DFT results

With rVV10, we obtain for WSn2S4Se2 in P1 (chemically ordered, P1) a calculated band gap of 0.00 eV.

With HSE06+D3, we obtain for C2H6Cl5SeTa in Cmc21 (+2% biaxial strain in the (001) plane) a volume of 18.5 Å3/atom.

With MACE-MPA-0 (machine-learned potential), we obtain for C15 ZrCo2 (+1.5% (001) biaxial strain) (remark: without LO-TO splitting) an ω_max(Γ) of 272 cm^-1.

Calculations on C6H5FN2 in P-1 (pressure: 4.5 GPa) with HSE06+D3(BJ) (remark: doubtful) yield a harmonic mean of the directional hole effective masses of 3.941 m0.

Calculations on SrSn2Te3 in Immm with r2SCAN meta-GGA yield a volume of 34.5 Å3/atom.

Calculations on ZrTiVN3 in P3m1 (-1.5% (11-20) biaxial strain) with DFT-LDA yield a density of states within about 0.2 eV of the Fermi energy of 0.490 states/eV per atom, a strain-induced change in total energy of 8.261 meV/atom and a direction-averaged in-plane stress σip (positive for tension) of -9.246 GPa.

Calculations on P4Te3 in R-3m with DFT-LDA (remark: doubtful: it includes the strain energy of another functional's geometry) yield an E_form of 0.15 eV per atom.

Calculations on SrYF5 in Immm with DFT (PBEsol) yield an E_form of -3.96 eV per atom.

With WC, we obtain for AlB2-type chromium diboride a volume of 7.5 Å3/atom. Experiment gives it a volume of 7.82 Å³/atom (diffraction).

Calculations on Ba2CdF6 in I4/mmm with r2SCAN meta-GGA yield a volume of 16.6 Å3/atom.

With r2SCAN meta-GGA, we obtain for Si5Ge3Sn2 in Cm (ε = +1.5% along [001], all other strain components zero) a strain-induced change in total energy of 2.432 meV/atom and a uniaxial stress (+ tensile, − compressive) of 2.345 GPa.

Calculations on SnGe3C6 in Imm2 with DFT (PBEsol) yield a density of states within about 0.2 eV of the Fermi energy of 0.137 states/eV per atom.

With HSE06 hybrid DFT, we obtain for Ca2PdH4 in I4/mmm (remark: doubtful: it includes the strain energy of another functional's geometry) an E_form of -0.63 eV per atom.

With DFT (PBEsol), we obtain for Mn3Co5 in Pmm2 a calculated density of 9.551 g/cm^3, an average distance from each atom to its closest neighbor of 2.380 Å, a cell length a of 2.420 Å, a unit-cell parameter b of 7.766 Å, a c-axis length of 4.251 Å and an average distance from the Mn site to its 12 nearest neighbors of 2.414 Å.

With HSE06 hybrid DFT, we obtain for Cs4RbKBi2 in P-62m a calculated band gap of 0.42 eV.

Calculations on NbMoSeTe3 in P-6m2 with r2SCAN+rVV10 yield a volume of 25.1 Å3/atom.

With r2SCAN meta-GGA, we obtain for MoRu5CoAl5 in I-4m2 a density of states within about 0.4 eV of the Fermi energy of 0.423 states/eV per atom.

Calculations on In4AsSb3 in Pc with HSE06 hybrid DFT (remark: doubtful: it includes the strain energy of another functional's geometry) yield a ΔE vs. Pmm2 order of -0.315 meV/atom.

Calculations on BeHg2Te2Se in Cm with HSE12 yield a calculated band gap of 0.83 eV.

With RS-DDH, we obtain for Mg2ZrSnO6 in R3 a calculated lowest direct band-gap energy E_dir of 6.519 eV.

With r2SCAN meta-GGA, we obtain for Hf3TiRh4Ge4 in Pm a density of states within about 0.4 eV of the Fermi energy of 0.618 states/eV per atom.

Calculations on B19 VPt in Pmma with r2SCAN meta-GGA yield a cell length a of 4.382 Å, a unit-cell parameter b of 2.683 Å, a c-axis length of 4.781 Å, a calculated density of 14.54 g/cm^3 and an average distance from each atom to its closest neighbor of 2.666 Å. Experimentally, it has a = 4.42 Å (on the paper's own axes).

Calculations on tungsten diarsenide in C2/m (-1.2% (100) biaxial strain) with DFT (PBEsol) yield a calculated band gap of 0.00 eV.

Calculations on Rb2CaMgSb2 in I4mm with r2SCAN meta-GGA yield a volume of 37.7 Å3/atom.